Computed values

W2NbS5Se, freestanding sheet, +3% uniaxial strain along a shortest lattice vector, other dimensions held; GGA-PBE; DOS within ~0.2 eV of EF: 0.317 states/eV per atom; strain-induced change in total energy: 10.10 meV/atom; 2D uniaxial stress σ (positive in tension): 3.467 N/m
orthorhombic AlB3N2As2 (Pmm2, orthorhombic); rev-vdW-DF2; theoretical energy band gap: 0.34 eV
cubic TiSrO3 (Pm-3m, cubic); SCAN; theoretical direct band gap: 2.604 eV [experiment: smallest direct gap 3.75 eV (perovskite, ellipsometry)]
hexagonal WC, on the lattice of WN; GGA-PBE; DOS within ~0.2 eV of EF: 0.127 states/eV per atom
trigonal ScLaO3 (P3m1, trigonal); GGA-PBEsol; density: 5.681 g/cm^3; mean nearest-neighbor separation: 2.180 angstrom; unit-cell edge length a: 3.680 angstrom; lattice parameter c: 5.780 angstrom; average La-site bond length (7 nearest neighbors): 2.446 angstrom [experiment: ScLaO3 (perovskite, Pnma): density 5.786 g/cm³ (from unit-cell volume)]
trigonal PbSi4C5 (P3m1, trigonal); GGA-PBEsol; formation energy per atom: 0.25 eV per atom
tetragonal GaAuO2 (P4mm, tetragonal); PBE+D3(BJ); volume: 13.2 Å³ per atom
1T-VCl2 (P-3m1); r2SCANh (remark: not the ground state); maximum atom-resolved spin moment: 2.676 μ_B
monoclinic Mn5CdSe6 (C2/m, monoclinic); DFT-LDA (remark: not the ground state; doubtful: it includes the strain energy of another functional's geometry); formation energy per atom: -0.01 eV per atom
Hf3Al3C5 (P63/mmc), -1% biaxial strain in the (0001) plane; GGA-PBEsol; unit-cell edge length a: 3.274 angstrom; lattice parameter c: 27.40 angstrom; density: 8.831 g/cm^3; mean nearest-neighbor separation: 2.110 angstrom; minimum first-shell distance around C: 1.890 angstrom; distance from C to its farthest first-shell neighbor: 2.323 angstrom
GaSe, freestanding sheet; GGA-PBE; E_vac − E_CBM: 4.01 eV
Ge2Al2Te5 (P-3m1), +2.4% biaxial strain in the (0001) plane; DFT-LDA (remark: doubtful); DOS within ~0.2 eV of EF: 0.140 states/eV per atom
PtSnS4, freestanding sheet; HSE06@PBE; E_vac − E_CBM: 4.57 eV
Rb4HfPtBr12 (P-3m1); GGA-PBEsol; theoretical direct band gap: 1.415 eV
Mg2SnPCl3 (P4/mmm); DFT-LDA; DOS within ~0.2 eV of EF: 0.144 states/eV per atom
CoNi3Ge2Si2 (Pm), +0.8% biaxial strain in the (010) plane; DFT-LDA; DOS within ~0.2 eV of EF: 0.312 states/eV per atom
ordered Cd0.5Zn0.5Br2, freestanding sheet; PET-MAD-S 1.6 (machine-learned potential); mean in-plane stiffness (2D Young's modulus): 29.90 N/m
tetragonal In3SbP2 (I-4m2, tetragonal), -1.5% biaxial strain in the (110) plane, other dimensions held; LDA+SOC (remark: without LO-TO splitting); highest Γ-point phonon frequency: 320 1/cm [experiment: In3SbP2 (alloy, F-43m): highest zone-centre phonon 295 cm⁻¹ (film, room-temperature Raman scattering)]
trigonal Ni2CoSi6 (P-3m1, trigonal), -4.5% biaxial strain in the (0001) plane; GGA-PBE; DOS within ~0.2 eV of EF: 0.187 states/eV per atom; strain-induced change in total energy: 62.33 meV/atom; mean biaxial stress (tension positive): -18.02 GPa
trigonal AlGa2N3 (P3m1, trigonal), +3% uniaxial strain along [11-20], other dimensions held; DFT-LDA; εs: 9.7
AlB2N3 (P63mc), +1% biaxial strain in the (0001) plane; DFT-LDA; volume: 7.4 Å³ per atom
tetragonal Ni2W3 (I4/mmm, tetragonal); r²SCAN (remark: doubtful); DOS within ~0.2 eV of EF: 0.344 states/eV per atom
orthorhombic Zr2TiHfO8 (C222, orthorhombic); GGA-PBE; unit-cell edge length a: 5.604 angstrom; b-axis length: 10.50 angstrom; lattice parameter c: 5.610 angstrom; density: 5.400 g/cm^3; mean nearest-neighbor separation: 2.023 angstrom
orthorhombic SiO2 (Cmce, orthorhombic), +0.5% uniaxial strain along [010]; MACE-MPA-0+D3(BJ) (machine-learned potential); volume: 17.5 Å³ per atom [experiment: unstrained SiO2 (P3221): volume 12.54 Å³/atom (diffraction)]
tetragonal Al2AgCo2Ni (P-4m2, tetragonal); DFT-LDA; magnetization M: 0.46 Bohr magnetons per atom
monoclinic ZnPtNbY (Pm, monoclinic), +1% biaxial strain in the (001) plane; GGA-PBE; distance from Nb to its farthest first-shell neighbor: 3.447 angstrom; εzz (z normal to the (001) plane): -1.199 %
monoclinic PbLi2O3 (C2/c, monoclinic); GGA-PBEsol (remark: doubtful); mean high-frequency relative permittivity: 5.489; long-wavelength refractive index n∞ averaged over polarisation directions: 2.343
SrTiN2 (P4/nmm), at 20 GPa; DFT-LDA; theoretical direct band gap: 0.489 eV [experiment: SrTiN2 (P4/nmm) at ambient pressure: band gap 1.63 eV (polycrystal, optical absorption edge)]
ilmenite-type SnMgO3; r²SCAN; bulk modulus B0: 160 GPa
hexagonal ordered In0.5Ga0.5S (P-6m2, hexagonal), -1.2% uniaxial strain along [0001]; PBE+D3(BJ); theoretical direct band gap: 0.931 eV
orthorhombic Ge3Zr2TiO9 (Amm2, orthorhombic); GGA-PBEsol; orientationally averaged effective hole mass (harmonic average): 0.756 m_0
tetragonal Ga2Fe6C (P4/mmm, tetragonal), -3.6% biaxial strain in the (100) plane; GGA-PBEsol (remark: doubtful); strain-induced change in total energy: 40.42 meV/atom